Calculated properties

Within CHGNet 0.3.0 (machine-learned potential), CoGe$_{2}$ (Cmce) ([001], [100] shear strain component = +1.8%) (remark: without LO-TO splitting) is found to have a highest zone-center phonon of 170 cm-1.
Al$_{5}$As$_{3}$In$_{2}$Sb$_{4}$ (R3m) (at 3 gigapascals) was studied in DFT (r2SCAN) (remark: without LO-TO splitting), where its highest zone-center phonon equals 387 cm-1.
Within DFT (r2SCAN), MgSe (R3m) (uniaxial [1$\bar{1}$00] strain of +2%) (remark: without LO-TO splitting) is found to have a highest zone-center phonon of 311 cm-1.
Within DFT (PBEsol), ordered Mg$_{0.5}$Cd$_{0.5}$GeP$_{1.5}$As$_{0.5}$ (P1) (uniaxial [010] strain of +3%) (remark: without LO-TO splitting) is found to have a highest zone-center phonon of 369 cm-1.
OZr$_{3}$ (R$\bar{3}$c) was studied in BEEF-vdW (remark: without LO-TO splitting), where its highest zone-center phonon equals 424 cm-1.
Within rVV10, S$_{2}$Se$_{2}$SnV (P$\bar{3}$m1) (in the unit cell of NbSnS$_{2}$Se$_{2}$) (remark: without LO-TO splitting) is found to have a highest zone-center phonon of 337 cm-1.
SrYAgSSe2 (Cmcm) was studied in DFT (PBEsol) (remark: without LO-TO splitting), where its highest zone-center phonon equals 258 cm-1.
SrMgCd2Zn2 (P-3m1) was studied in PET-OMAD-S (machine-learned potential) (remark: without LO-TO splitting), where its highest zone-center phonon equals 190 cm-1.
Within SevenNet-0 (machine-learned potential), La2FeAlO6 (I4/m) (-1.5% biaxial strain in the (001) plane) (remark: not the ground state; without LO-TO splitting) is found to have a highest zone-center phonon of 684 cm-1.
Within PET-MAD-S 1.6+D3(BJ) (machine-learned potential), B$_{3}$P$_{2}$Sb (P$\bar{4}$m2) (remark: without LO-TO splitting) is found to have a highest zone-center phonon of 786 cm-1.
Within DFT (PBEsol), Cs2SnClBr5 (I4mm) (remark: without LO-TO splitting) is found to have a highest zone-center phonon of 269 cm-1.
C$_{3}$GeSi$_{3}$Sn (Pm) was studied in DFT (r2SCAN) (remark: without LO-TO splitting), where its highest zone-center phonon equals 782 cm-1.
Within BEEF-vdW, IrLa$_{2}$Te (R$\bar{3}$m) (remark: without LO-TO splitting) is found to have a highest zone-center phonon of 140 cm-1.
Within DFT (PBEsol), hexagonal OZr (P$\bar{6}$2m) ([0001], [1$\bar{1}$00] shear strain component = +5.4%) (remark: without LO-TO splitting) is found to have a highest zone-center phonon of 550 cm-1.
AlS (P63/mmc) (at 3 GPa) was studied in PET-OMAD-S+D3(BJ) (machine-learned potential) (remark: without LO-TO splitting), where its highest zone-center phonon equals 527 cm-1.
Within PET-OMAD-S (machine-learned potential), GaAlN2 (R3m) (remark: without LO-TO splitting) is found to have a highest zone-center phonon of 773 cm-1.
Within rVV10, HfTiSe2Te2 (Pm) (remark: without LO-TO splitting) is found to have a highest zone-center phonon of 251 cm-1.
NaRbK2OI2 (I4mm) was studied in SevenNet-l3i5 (machine-learned potential) (remark: without LO-TO splitting), where its highest zone-center phonon equals 310 cm-1.
Within SevenNet-0 (machine-learned potential), AsCu$_{3}$Te$_{4}$ (P$\bar{4}$3m) (at 0.5 gigapascals) (remark: without LO-TO splitting) is found to have a highest zone-center phonon of 174 cm-1.
BaLaNi$_{2}$P$_{2}$ (P$\bar{3}$m1) (in the unit cell of BaLaNi$_{2}$As$_{2}$) was studied in DFT (PBEsol) (remark: without LO-TO splitting), where its highest zone-center phonon equals 249 cm-1.
Within DFT (PBEsol), D019 Ir$_{3}$W (remark: without LO-TO splitting) is found to have a highest zone-center phonon of 201 cm-1.
Within DFT (r2SCAN), BeS$_{2}$Se$_{2}$Zn$_{3}$ (Cmm2) (under biaxial strain of -0.5% in the (001) plane) (remark: without LO-TO splitting) is found to have a highest zone-center phonon of 471 cm-1.
Cu$_{4}$InLu (F$\bar{4}$3m) was studied in hybrid DFT (HSE06) (remark: without LO-TO splitting), where its highest zone-center phonon equals 267 cm-1.
Within PET-MAD-S 1.6 (machine-learned potential), MgY2Ag (P4/mmm) (remark: without LO-TO splitting) is found to have a highest zone-center phonon of 224 cm-1.
rutile O$_{2}$Pb (uniaxial [100] strain of +1.5%) was studied in DFT (LDA) (remark: doubtful: the cells may differ in a second way, such as a distortion that only some of them made, so their differences needn't come from the stated change; without LO-TO splitting), where its highest zone-center phonon equals 659 cm-1. Measurements on unstrained O2Pb (P42/mnm) find a highest zone-centre phonon of 653 cm⁻¹ (Raman).
Within DFT (r2SCAN), AlGa$_{4}$Ni$_{6}$Si (I4/mmm) (remark: without LO-TO splitting) is found to have a highest zone-center phonon of 359 cm-1.
Within PET-MAD-S 1.6 (machine-learned potential), TaOsP (P-62m) (remark: without LO-TO splitting) is found to have a highest zone-center phonon of 412 cm-1.
ordered PbSe$_{0.8}$Te$_{0.2}$ (C2/m) (uniaxial [001] strain of -0.75%) was studied in hybrid DFT (HSE06) (remark: without LO-TO splitting), where its highest zone-center phonon equals 135 cm-1.
Nb3Te2 (I4/mmm) was studied in rVV10 (remark: without LO-TO splitting), where its highest zone-center phonon equals 252 cm-1.
B1 PbS (ε = +1% along [110], all other strain components zero) was studied in hybrid DFT (HSE06) (remark: without LO-TO splitting), where its highest zone-center phonon equals 32 cm-1. When unstrained PbS (Fm-3m) is measured, the highest zone-centre phonon is 65 cm⁻¹ (at 300 K).
VW$_{7}$ (P4/mmm) was studied in DFT (PBEsol) (remark: without LO-TO splitting), where its highest zone-center phonon equals 283 cm-1.
Within r2SCAN+D3(BJ), Hf$_{2}$S$_{4}$SeSnTe (Cm) ([100], [010] shear strain component = +2.25%) (remark: without LO-TO splitting) is found to have a highest zone-center phonon of 319 cm-1.